First-principles data

We ran DFT-r2SCAN on Nb$_3$Ir$_5$ (Amm2, No. 38) and found that its mean atomic volume is 15.4 Å^3/atom.
We ran DFT-HSE06 on ZrNH (F-43m) and found that its mean atomic volume is 10.3 Å^3/atom.
When Hf$_4$CuAg$_3$Ge$_8$ (I$\bar{4}$2m, No. 121) is calculated with DFT-r2SCAN, the mean atomic volume is 17.3 Å^3/atom.
When RhPt3 (R-3m) is calculated with DFT-r2SCAN, the mean atomic volume is 14.9 Å^3/atom.
We ran DFT-PBEsol on Pb2HfNbO6 (Fm-3m) and found that its mean atomic volume is 13.5 Å^3/atom.
We ran DFT-PBEsol on Au$_4$Si (C222$_1$, No. 20) and found that its mean atomic volume is 17.9 Å^3/atom.
When Ni$_4$RhAl$_5$ (P4/mmm, No. 123) is calculated with DFT-PBEsol, the mean atomic volume is 12.0 Å^3/atom.
When C15 LaCo$_2$ (Fd$\bar{3}$m, No. 227) is calculated with DFT-r2SCAN, the mean atomic volume is 16.4 Å^3/atom.
When CaScMg$_4$Cu$_4$ (P$\bar{1}$, No. 2) is calculated with HSE12s, the mean atomic volume is 20.6 Å^3/atom.
We ran PET-MAD-S 1.6 (machine-learned potential) on Cu$_2$GaBSe$_3$S (Pm, No. 6) and found that its mean atomic volume is 18.6 Å^3/atom.
We ran DFT-PBEsol on tristrontium dibismuthide (P$\bar{3}$m1, No. 164) and found that its mean atomic volume is 39.2 Å^3/atom.
We ran PET-OMat-S (machine-learned potential) on Ti$_2$Nb$_2$C$_3$ (C2/m, No. 12) and found that its mean atomic volume is 12.1 Å^3/atom.
When Ti$_3$VRh$_4$ (I4/mmm, No. 139) is calculated with MACE-MPA-0 (machine-learned potential), the mean atomic volume is 14.6 Å^3/atom.
When beta-silver gallate is calculated with PET-MAD-S 1.6 (machine-learned potential), the mean atomic volume is 13.6 Å^3/atom. When AgGaO2 (Pna21) is measured, the volume is 13.59 Å³/atom (293 K, diffraction).
We ran DFT-PBEsol on RuCo4Ag3 (P1) and found that its mean atomic volume is 13.2 Å^3/atom.
When CuAu3In5Sn3 (Cm) is calculated with DFT-HSE06, the mean atomic volume is 23.7 Å^3/atom.
We ran HSEsol on Ir$_4$NiPd$_4$ (Imm2, No. 44) and found that its mean atomic volume is 13.6 Å^3/atom.
We ran DFT-r2SCAN on Pb$_5$S$_3$Se$_2$ (C2/m, No. 12) and found that its mean atomic volume is 27.8 Å^3/atom.
We ran DFT-r2SCAN on Y$_6$Rh$_2$AlIn$_5$Ge$_4$ (Amm2, No. 38) and found that its mean atomic volume is 21.5 Å^3/atom.
We ran EAM (force field) on Co$_2$Cu$_2$Ag$_3$Al (P4mm, No. 99) (remark: doubtful: it relaxed to a cell whose proportions differ from the given one's by over 8%) and found that its mean atomic volume is 14.5 Å^3/atom.
We ran r2SCAN+rVV10 on TaSn$_3$S$_6$Se$_2$ (Pm, No. 6) and found that its mean atomic volume is 23.5 Å^3/atom.
We ran PET-MAD-S 1.6+D3(BJ) (machine-learned potential) on KNaMg$_2$Bi$_2$ (P4mm, No. 99) and found that its mean atomic volume is 30.4 Å^3/atom.
When TaNbO$_5$ (Cm, No. 8) is calculated with OFR2 (remark: doubtful: it relaxed to a cell whose proportions differ from the given one's by over 8%), the mean atomic volume is 17.2 Å^3/atom.
We ran DFT-PBEsol on Sc$_5$GeSeS$_4$ (C2/m, No. 12) and found that its mean atomic volume is 19.5 Å^3/atom.